Calculated properties

Formula, Symmetry, Case, Method, Remark, Result, measured
pyrite-type SiO2, Pa-3, "gap: own, wavelength: 193, thickness: 500", "r2SCAN with independent particles and r2SCAN0's gap, at long wavelengths", -, static refractive index in the independent-particle approximation 1.81; static birefringence Δn (IPA) 0.000, "SiO2 (phase not stated): size of the birefringence 0.009; SiO2 (quartz, P3121): refractive index 1.553 (at 589.3 nm, 293 K)"
B1 VC, -, spin-orbit: if heavy, DFT-r2SCAN, -, "logarithmic average phonon frequency ω_log in r2SCAN, including any spin-orbit correction 28.1 meV; London magnetic penetration depth of the defect-free crystal (r2SCAN plus any SOC correction) 44 nm; ξ_clean (r²SCAN, incl. spin-orbit coupling correction, if any) 18 nm; relative width of the superconducting gap distribution on the Fermi surface in r2SCAN, with any spin-orbit coupling correction 60 %; λ⟨ω²⟩ (r2SCAN, with any SOC correction) 1402 meV²", -
CsRbSnBrCl₅, Imm2, -, DFT-r2SCAN, -, crystallographic density Dx 3.46 g/cm³; energy above the lowest-energy combination of other phases 6 meV/atom; atomization energy per atom 3.10 eV atom⁻¹, -
AgI, P6₃mc, -, DFT-HSE06, -, computed smallest direct gap 2.50 eV, "AgI (wurtzite, P63mc): band gap 2.8 eV (300 K)"
SrMg₂Pd₂, I4/mmm, (112) face, DFT-r2SCAN, -, surface formation energy 0.84 J/m², -
In2GaSiSe3, P-3m1, -, DFT-r2SCAN, -, computed Kane parameter Ep for the transition across the lowest direct bandgap 2.72 eV, -
famatinite InGa₃As₄, -, -, DFT-r2SCAN, -, formation energy from the elements -0.43 eV atom⁻¹, -
MgAlAsSe, Pmm2, -, DFT-HSE06, -, magnetic moment per atom 0.00 μB per atom, -
CuCrS2, R-3m, -, r2SCAN+rVV10, -, maximum local magnetic moment 2.75 μ_B; magnetisation μ0M 0.00 T; energy of the lowest non-ferromagnetic order relative to the ferromagnetic state -2 meV per magnetic atom, "CuCrS2 (R3m): ordered moment 2.37 μB (for Cr, by neutron diffraction)"
SrGa2TiN4, P3121, (01-11) surface, DFT-r2SCAN, may be polar, surface formation energy 1.66 J/m², -
Lu₂AsTe, P6₃/mmc, start: r²SCAN, G₀W₀@r2SCAN, -, excited-electron lifetime at 2 eV from one-shot GW 7.3 fs; G₀W₀ IMFP for 2 eV electrons 3.6 nm; G0W0 hole lifetime at 2 eV 22.8 fs; hole IMFP at 2 eV (G0W0) 10.8 nm; G₀W₀ IMFP for 5 eV electrons 0.6 nm, -
Ti₃Ta₂N₄, P-3m1, -, DFT-r2SCAN, -, energy width of the hyperbolic regime 0.00 eV; chroma C* 12; CIE L* 77; color coordinate a* 4; CIELAB b* 11; minimum ħω_p over polarizations 5.13 eV, -
CuCr₅S₈, F-43m, -, DFT-r2SCAN, -, mean atomic volume 17.6 Å3/atom, -
YMgB₄, Cmmm, -, DFT-r2SCAN, -, mean atomic volume 10.8 Å3/atom, -
HfZr7O12S4, P21, -, Boltzmann equation in r2SCAN, -, "ratio of coherence conductivity κc to total lattice thermal conductivity κL at 300 K (BTE with the r2SCAN functional) 13.33 %; κL,max/κL,min at 300 K (r2SCAN, BTE) 2.27; lowest principal lattice thermal conductivity at 300 K from the phonon Boltzmann equation with r2SCAN force constants 3.50 W m-1 K-1; average frequency-normalised phonon broadening at 300 K at the r2SCAN level 1.6 %; average κL (r2SCAN, 300 K) 6.05 W m-1 K-1", -
TlLaSe₂, R-3m, -, r2SCAN+rVV10, -, mean atomic volume 31.7 Å3/atom, -
YGaH, Cmcm, -, vdW-DF-cx, -, crystallographic density Dx 5.74 g/cm³; energy above the lowest-energy combination of other phases 13 meV/atom; electronic density of states at the Fermi level N(EF) 0.35 per eV per atom, -
Ba₂WO₅, Pnma, -, Boltzmann equation in r2SCAN, -, ratio of coherence conductivity κc to total lattice thermal conductivity κL at 300 K (BTE with the r2SCAN functional) 30.63 %; maximum-to-minimum directional phonon thermal conductivity ratio at 300 K from the r²SCAN functional 2.2; r2SCAN phonon thermal conductivity κph in the direction of poorest heat conduction at 300 K 1.05 W m-1 K-1; average frequency-normalised phonon broadening at 300 K at the r2SCAN level 4.2 %; Tr(κL)/3 at 300 K from DFT (r2SCAN) and the Boltzmann transport equation 1.49 W m-1 K-1, -
Y₃Sb₅O₁₂, I-43m, (100) face, DFT-r2SCAN, -, surface formation energy 0.97 J/m², -
Y₂AsBr₂, R-3m, "gap: HSE06, wavelength: 193, period: 100, width: 27, height: 150", "r2SCAN, with independent particles", -, "refractive index n of the film at 193 nm 2.33; k (film, λ = 193 nm) 1.27", -
Ba₂La₂Nd₂Mg₃HfTa₂O₁₈, P2₁/c, -, DFT-r2SCAN, -, "lattice thermal conductivity κa at 600 K from r2SCAN BTE calculations 1.40 W m-1 K-1; κph(600 K) parallel to b from the Peierls–Boltzmann equation at the r²SCAN level 1.29 W m-1 K-1; r2SCAN BTE lattice thermal conductivity along c at 600 K 1.43 W m-1 K-1; phonon mean free path at 50% cumulative lattice thermal conductivity at 600 K (BTE, r2SCAN) 11.9 nm; lattice contribution to the thermal conductivity at 600 K (directional average, single isotope per element, r2SCAN + BTE) 1.37 W m-1 K-1; four-phonon contribution to the total scattering rate of heat-carrying phonons at 600 K (BTE, r2SCAN) 18.4 %", -
CsAsOF2, P212121, (101) surface, DFT-r2SCAN, -, surface formation energy 0.17 J/m², -
MgInSe₂, P4/mmm, -, DFT-r2SCAN, -, mean atomic volume 23.1 Å3/atom, -
Ca₁₂Al₈Sb₁₅As, Pm, -, DFT-r2SCAN, -, formation energy from the elements -0.85 eV atom⁻¹, -
Bi₂Ti₂O₇, I-42d, -, DD-r2SCANH with spin-orbit coupling, -, computed band gap 3.70 eV, Bi2Ti2O7 (Fd-3m): band gap 2.9 eV (powder)
MgSnO₂F₂, Pmma, element: Sn, "r2SCAN, harmonic", -, one-dimensional root-mean-square displacement of tin at 298 K from r2SCAN 0.057 Å, -
Zr₃Se₄, Cmmm, -, r2SCAN+rVV10, -, mean atomic volume 22.1 Å3/atom, -
PrPa₂Ni₃, Cmcm, -, DFT-r2SCAN, -, crystallographic density Dx 10.94 g/cm³; energy above the lowest-energy combination of other phases 39 meV/atom; electronic density of states at the Fermi level N(EF) 1.06 per eV per atom, -
Mg3InSb5Se6S6, Cm, (010) surface, DFT-r2SCAN, -, surface formation energy 0.46 J/m², -
SrPt₂Si, R-3m, (01-15) face, DFT-r2SCAN, -, workfunction 3.53 eV, -
WO2, P63/mmc, -, r2SCAN+U, -, magnetic moment per atom 0.00 μB per atom, -
Sc₄HfN₅, Immm, -, "the Boltzmann equation for a metal (r2SCAN, scaled by Ziman's formula, with PBEsol's spin-orbit correction)", -, "electrical resistivity due to phonon scattering at 77 K in the Ziman approximation, using r2SCAN with any correction for spin-orbit interaction 0.50 uOhm cm", -